Calculated properties

When Tb₂(CN₂)₃ (C2/m) is calculated with r²SCAN (remark: 4f moments left out), the magnetic moment is 0.00 μB per atom.
We ran r²SCAN on Cu₃Sn (Cmcm) and found that its shear modulus G is 48 GPa and its modulus of elasticity in tension is 127 GPa. When Cu3Sn (Cmcm) is measured, the shear modulus is 46.7 GPa (by the pulse-echo method) and the Young's modulus is 123.2 GPa (by the pulse-echo method).
When RaGaAlSe₄ (P4/nbm) is calculated with r²SCAN+rVV10, the smallest principal effective mass of holes is 1.03 m_e, the largest principal effective mass of holes is 1.20 m_e, the splitting between the spin-up and spin-down valence band maxima is 0.00 eV and the separation ΔE between the top valence band and the next lower band at the hole band edge is 0.00 eV.
When La₃Co₂Ga₃ (C2/m) is calculated with r²SCAN, the elongation of the Wulff polyhedron is 1.31, the equilibrium morphology flatness is 1.175, the Wulff area fraction of the main facet family is 27 %, the average surface energy γ_avg of the Wulff particle is 0.96 J m⁻², the nanoparticle formation energy (size 5 nm) is -0.286 eV per atom and the sphericity of the equilibrium crystal shape is 0.92.
When Sr15MgNb8O24N8 (Cm) is calculated with HSE06, the calculated band gap Eg is 1.47 eV.
When a (11-2)-oriented Mn₃Ga₄ surface (C2/m) is calculated with r²SCAN, the E_surf is 1.04 J m⁻².
When Ba₂Zr₃MoF₂₀ (P1) is calculated with r²SCAN (remark: the magnetic order is undecided), the maximum atomic magnetic moment μ_max is 1.07 μ_B, the saturation magnetic polarisation Js is 0.06 T and the ferromagnetic stabilization energy relative to the lowest competing magnetic order is 0.0 meV per magnetic atom.
When Zr₆P₂N (C2/m) is calculated with r²SCAN, the bulk modulus K is 147 GPa.
When Na5YO4 (Pmmn) is calculated with r²SCAN+rVV10, the ρ_calc is 2.81 g/cm3, the formation energy ΔEcp relative to the most competing phases is 90 meV atom⁻¹ and the cohesive energy is 4.12 eV per atom.
We ran r²SCAN on ScGa₂ (Imma) and found that its mean atomic volume is 17.7 Å³/atom. In the lab, ScGa2 (Imma) shows a volume of 18.06 Å³/atom (diffraction).
When a (010)-oriented α-Ga₄GeO₈ surface is calculated with band alignment in G0W0 (on r²SCAN's bands), the ionization energy (G0W0) is 8.85 eV and the electron affinity χ at the G_0W_0 level is 3.77 eV.
When TbCuSi₂ (Cmcm) is calculated with r²SCAN, the ρ_calc is 6.87 g/cm3, the formation energy ΔEcp relative to the most competing phases is 32 meV atom⁻¹ and the density of states at the Fermi level is 0.19 per eV per atom.
We ran the study of adsorption in BEEF-vdW (on RPBE's structures) on the (112) surface of YTiPt6 (P4/mmm) and found that its BEEF-vdW uncertainty in the adsorption energy of CO is 0.26 eV.
We ran r²SCAN on Hf₂CuAs (P2₁/m) and found that its magnetic moment is 0.00 μB per atom.
We ran HSE06 on SrLa₃MgAlO₈ (Amm2) and found that its calculated band gap Eg is 4.20 eV.
When MgHf3 (Pm-3m) is calculated with r²SCAN, the magnetic moment is 0.00 μB per atom.
When a (010)-oriented CaBiO₃ surface (P2₁/c) is calculated with band alignment in G0W0 (on r²SCAN's bands) (remark: about 0.8 eV more on a face of like energy; the crystal distorts in a learned potential), the G0W0 driving force for photocatalytic hydrogen evolution at pH 7 is 0.19 eV.
When the (110) surface of LiMgPtAl (F-43m) is calculated with r²SCAN, the E_surf is 1.20 J m⁻².
We ran r²SCAN on Pd₄Se (P-42₁c) and found that its H adsorption energy (r2SCAN) is -0.60 eV, its r2SCAN-calculated adsorption energy E_ads for CO is -2.02 eV and its E_ads(H) − E_ads(CO) (r²SCAN) is 1.42 eV.
We ran r²SCAN on V₃AsTe₃ (P6₃/m) (spin-restricted) and found that its mean atomic volume is 21.9 Å³/atom.
We ran r²SCAN on a (0001)-oriented Cr₂AlC MAX phase surface (P6₃/mmc) and found that its E_surf is 2.44 J m⁻².
When covellite CuS (P6₃/mmc) is calculated with r²SCAN, the mean atomic volume is 16.8 Å³/atom. In the lab, it shows a volume of 17.01 Å³/atom (diffraction).
When La₂ZnO₄ (Pnma) is calculated with r²SCAN, the ρ_calc is 5.61 g/cm3, the formation energy ΔEcp relative to the most competing phases is 37 meV atom⁻¹ and the cohesive energy is 6.01 eV per atom.
We ran r²SCAN, harmonic on RbHf₂N₃ (I4/mmm) and found that its r2SCAN-calculated lowest optical vibrational frequency at Γ (minus sign for imaginary modes) is 120 cm-1, its frequency of the top phonon branch at Γ at the r2SCAN level, ignoring LO-TO splitting is 795 cm-1, its minimum r2SCAN phonon frequency at cell-doubling zone-boundary points (negative if imaginary) is 66 cm-1, its wavenumber of the largest imaginary mode at the r²SCAN level (written as negative, 0 if absent) is 0 cm-1, its phonon cutoff frequency from r2SCAN is 934 cm-1 and its average phonon frequency (r2SCAN) is 319 cm-1.